{"compound": "Mg2CdZnS4", "space_group": "I-42m, #121", "method": "DD-RSH-CAM with spin-orbit coupling", "computed band gap [eV]": 4.3}
{"compound": "Ag4CdGe2S7", "space_group": "Cc, #9", "method": "HSE", "computed band gap [eV]": 1.9}
{"compound": "Ca2MnTaO6", "space_group": "P2_1/m, #11", "method": "r²SCAN", "computed band gap [eV]": 0.7}
{"compound": "K2GeSe3", "space_group": "P-1, #2", "method": "HSE", "computed band gap [eV]": 2.7}
{"compound": "ZnMnSi2O6", "space_group": "C2/c, #15", "method": "HSE", "computed band gap [eV]": 4.0}
{"compound": "double perovskite Sr2LaBiO6", "method": "HSE", "computed band gap [eV]": 3.5}
{"compound": "Ra2AuScO4", "space_group": "P4/mmm", "method": "r²SCAN", "computed band gap [eV]": 2.4}
{"compound": "AgZnGaTe3", "space_group": "Cm", "system": "start: r²SCAN", "method": "GW (G0W0 from r²SCAN)", "computed band gap [eV]": 1.1}
{"compound": "Nb3Te2", "space_group": "I4/mmm, #139", "method": "r²SCAN+D3", "computed band gap [eV]": 0.0}
{"compound": "Sb(BF4)F4", "space_group": "P2_1/c, #14", "method": "HSE", "computed band gap [eV]": 6.8}
{"compound": "zircon-type terbium orthoarsenate", "method": "HSE", "remark": "4f levels left out", "computed band gap [eV]": 6.1}
{"compound": "TcMn2C", "space_group": "Pnma", "method": "r²SCAN", "computed band gap [eV]": 0.0}
{"compound": "HoCu2Si2", "space_group": "I4/mmm, #139", "method": "r²SCAN", "remark": "4f levels left out", "computed band gap [eV]": 0.0}
{"compound": "wadeite-type K2TiSi3O9", "method": "DD-r²SCANH", "computed band gap [eV]": 7.1}
{"compound": "BeGeN2", "space_group": "Pmc2_1, #26", "method": "HSE", "computed band gap [eV]": 4.8, "lab value": "band gap = 4.9 eV (powder, diffuse reflectance)"}
{"compound": "Ca15MgGe16N32", "space_group": "I-4, #82", "method": "r²SCANh", "computed band gap [eV]": 4.0}